DFT results

[DFT-LDA] fcc Ag: Poisson's ratio (Hill) = 0.369, speed of sound (longitudinal, polycrystalline) = 4.126 km/s, transverse elastic wave velocity in the polycrystal = 1.881 km/s, Debye temperature Θ_D from the average sound velocity = 249.0 K; vs experiment: Poisson's ratio = 0.38 (298 K), longitudinal speed of sound = 3600 m/s, or 3.6 km/s (typical value), transverse speed of sound = 1.59 km/s (polycrystal, 293 K), Debye temperature = 216 K (single crystal, from elastic constants, from literature single-crystal elastic constants)
[GGA-PBE] cubic Laves phase LaAl2 in Fd-3m: Poisson's ratio (Hill) = 0.217, speed of sound (longitudinal, polycrystalline) = 5.226 km/s, transverse elastic wave velocity in the polycrystal = 3.142 km/s, Debye temperature Θ_D from the average sound velocity = 366.0 K; vs experiment: Debye temperature = 374 K (cubic Laves)